Simulation summary

formula  symmetry  system  theory  remark  result  lab value
CsK3Cr2F12  P-4m2, no. 115  -  PBE+U  -  net magnetization 0.2 μB/atom  -
zincblende SiGe  -  -  r2SCAN+rVV10  -  atomic volume 21 A^3/atom  -
FeNi2  I4/mmm, no. 139  +0.8% biaxial strain in the (001) plane  DFT (PBEsol)  -  net magnetization 1.3 μB/atom  unstrained FeNi2 (alloy, Fm-3m): saturation moment per atom = 1.444 μB (2 K, SQUID)
LiMn2O3  C2/c, no. 15  +3% biaxial strain in the (100) plane, other dimensions held  DFT (PBEsol)  not the ground state; doubtful  DOS near E_F (about ±0.4 eV) 0.368 states/eV per atom; spin polarisation in the vicinity of the Fermi level 9.39 %; E_strain 17.20 meV atom⁻¹  -
SnSiO4  P2, no. 3  -2% uniaxial strain along [010]  HSE06@PBE  -  calculated E_gap 4.0 eV  -
AlGa3P4  P-43m, no. 215  -2.4% biaxial strain in the (001) plane  r2SCAN meta-GGA  -  atomic volume 20 A^3/atom  -
Lu2AgTl  Fm-3m, no. 225  -  optB88-vdW  -  atomic volume 24 A^3/atom  -
W2CoNi  Pmmm, no. 47  +2.25% biaxial strain in the (001) plane, other dimensions held  SevenNet-0 (machine-learned potential)  -  E_strain 22.77 meV atom⁻¹; average of the two in-plane principal stresses (tension taken as positive) 11.63 GPa  -
ScPb2NbO6  Pmm2, no. 25  +4.5% shear strain between [010] and [001]  DFT (PBE)  doubtful: the cells may differ in a second way, such as a distortion that only some of them made, so their differences needn't come from the stated change  E_strain 3.022 meV atom⁻¹; τ 1.864 GPa  -
BaSrF4  P4/nmm, no. 129  +1% biaxial strain in the (001) plane  DFT (PBEsol)  without LO-TO splitting  maximum zone-center phonon frequency (no LO-TO splitting) 348 cm⁻¹  -
SrScCu10  P6/mmm  -  RPBE  -  calculated E_gap 0.0 eV  -
germanium(II) selenide  -  two-dimensional crystal, +3% uniaxial strain along a shortest lattice vector, other dimensions held  DFT-LDA  -  calculated E_gap 1.0 eV  -
In3AlP2As2  R3m  +0.75% uniaxial strain along [1-100]  DFT (PBE)  -  atomic volume 27 A^3/atom  -
In2AlN3  Cmc21, no. 36  +3% biaxial strain in the (001) plane, other dimensions held  DFT-LDA  -  calculated direct band gap 0.345 eV  -
GeSi3O8  C2  -2% biaxial strain in the (001) plane  PBE+D3(BJ)  -  m_h* (harmonic average over directions) 2.485 m0  -
MgGeN2  R3m  -0.8% biaxial strain in the (0001) plane  MACE-MPA-0+D3(BJ) (machine-learned potential)  -  E_strain 1.507 meV atom⁻¹; average of the two in-plane principal stresses (tension taken as positive) -2.509 GPa  -
WC-type niobium(III) nitride  -  +2% uniaxial strain along [0001], other dimensions held  DFT (PBE)  -  DOS near E_F (about ±0.2 eV) 0.103 states/eV per atom  -
InGaTe3  P63/mmc  -  DFT (PBEsol)  -  E_f -0.1 eV/atom  -
ZrW2Mo  P2/m, no. 10  -  RPBE  -  atomic volume 17 A^3/atom  -
YAl2GaN4  Cmmm, no. 65  +1.5% biaxial strain in the (010) plane  PET-OMAD-S (machine-learned potential)  -  E_strain 3.451 meV atom⁻¹; average of the two in-plane principal stresses (tension taken as positive) 3.495 GPa  -
GaAl2P3  Cc, no. 9  +1.2% biaxial strain in the (010) plane  PET-MAD-S 1.6+D3(BJ) (machine-learned potential)  -  atomic volume 20 A^3/atom  -
FeCo9  P-6m2  at 6 GPa  DFT (PBE)  -  net magnetization 1.6 μB/atom  -
MnCoB2  Pmn21, no. 31  +2.4% uniaxial strain along [001]  DFT (PBE)  -  net magnetization 0.5 μB/atom  unstrained Co0.5Mn0.5B (alloy, Pnma): saturation moment per atom = 0.4245 μB (VSM)
LaScNb2O8  I-4, no. 82  -1.5% uniaxial strain along [001]  MACE-MPA-0 (machine-learned potential)  -  atomic volume 13 A^3/atom  -
Zr2Br3Cl5  P1, no. 1  +2% biaxial strain in the (001) plane  PET-MAD-S 1.6+D3(BJ) (machine-learned potential)  -  E_strain 1.882 meV atom⁻¹; average of the two in-plane principal stresses (tension taken as positive) 0.486 GPa  -
Hf3NbO8  Amm2, no. 38  -  DFT (PBE)  -  atomic volume 11 A^3/atom  -
TiGaAl  I41md, no. 109  -  PET-OMAD-S (machine-learned potential)  -  shear modulus (VRH average) 66.42 GPa; VRH-averaged elastic modulus E 163.5 GPa; C11 175.1 GPa; C12 71.92 GPa; C13 57.05 GPa; C33 188.3 GPa  -
Li3SrGaTe4  P-43m, no. 215  -  PET-OMAD-S (machine-learned potential)  without LO-TO splitting  maximum zone-center phonon frequency (no LO-TO splitting) 368 cm⁻¹  -
indium gallium zinc oxide  R3m, no. 160  -2.4% biaxial strain in the (0001) plane  DFT (PBEsol)  -  calculated E_gap 1.2 eV  unstrained InGaZnO4 (R-3m): band gap = 3.27 eV (powder, optical gap)
Ir2CoNi5Si8  Pm, no. 6  +3% biaxial strain in the (001) plane  DFT (PBE)  -  atomic volume 13 A^3/atom  -
BaMnSb2  I4/mmm  +1.5% uniaxial strain along [110]  AM05  -  net magnetization 0.0 μB/atom  -
Hf2NiCu  Amm2, no. 38  +1.6% biaxial strain in the (010) plane  DFT (PBEsol)  doubtful  ε_zz (z normal to the (010) plane) -2.094 %  -